Simulation summary

Calculations on TaNbRe2Si8 in P-1 with PET-OMAD-S (machine-learned potential) yield a V/N of 13.6 Å³ per atom. Calculations on CdHgZn2Se2Te2 in Pmm2 with PET-OMat-S+D3(BJ) (machine-learned potential) yield a V/N of 28.5 Å³ per atom. Calculations on IPZr in P3m1, no. 156 with PBE+D3(BJ) yield a V/N of 26.3 Å³ per atom. With PET-MAD-S 1.6 (machine-learned potential), we obtain for As₃In₄Sb in P4̄3m, no. 215 a V/N of 30.0 Å³ per atom. Calculations on corundum-type In₂O₃ in R3̄c, no. 167 with PBEsol+D3(BJ) yield a V/N of 12.8 Å³ per atom. As measured, it has a volume of 12.61 Å³/atom (diffraction). With DFT (PBEsol), we obtain for Cl₃Cs₂I₃Mg₂ in Pm, no. 6 a V/N of 34.7 Å³ per atom. Calculations on LiMg₇ in Im3̄m, no. 229 with MEAM (force field) yield a V/N of 22.5 Å³ per atom. With PET-MAD-S 1.6 (machine-learned potential), we obtain for AlN₅Sc₄ in I4/mmm, no. 139 a V/N of 10.7 Å³ per atom. Calculations on MoO₃ in P4/nmm, no. 129 with r2SCAN meta-GGA yield a V/N of 14.2 Å³ per atom. Experiment gives MoO3 (Pnma) a volume of 12.68 Å³/atom (diffraction). Calculations on bcc K with DFT (PBE) yield a V/N of 73.5 Å³ per atom. When K (Im-3m) is measured, the volume is 75.62 Å³/atom (diffraction). Calculations on Cd₂HgS₃ in Cmc2₁, no. 36 with r2SCAN meta-GGA yield a V/N of 25.6 Å³ per atom. Calculations on Ta2WMo2 in Fmmm with PET-OMAD-S (machine-learned potential) yield a V/N of 16.3 Å³ per atom. Calculations on α-Ti in P6₃/mmc, no. 194 with DFT (PBEsol) yield a V/N of 16.7 Å³ per atom. When Ti (P63/mmc) is measured, the volume is 17.66 Å³/atom (diffraction). Calculations on LaScAs2O8 in I-4m2 with MACE-MPA-0 (machine-learned potential) yield a V/N of 13.8 Å³ per atom. Calculations on Cd2P3I in C2/c with DFT (PBEsol) yield a V/N of 23.4 Å³ per atom. When Cd2P3I (Cc) is measured, the volume is 23.74 Å³/atom (diffraction). With r²SCAN+D3(BJ), we obtain for MoSSe in Pnma a V/N of 19.3 Å³ per atom.